Simulation summary

When Si2ON2 (Cmc21) is calculated with B3LYP, the unit-cell parameter a is 8.915 Å, the lattice parameter b is 5.536 Å and the unit cell dimension c is 4.888 Å. When Si2ON2 (Cmc21) is measured, a = 8.871, b = 5.491, c = 4.85 Å (diffraction, on the paper's own axes).
We ran revPBE on Tl$_4$Nb$_2$S$_{11}$ (No. 2) (remark: it relaxed far from the starting structure) and found that its volume per atom is 34.1 A^3/atom. Experiment gives Tl4Nb2S11 (P-1) a volume of 25.44 Å³/atom (diffraction).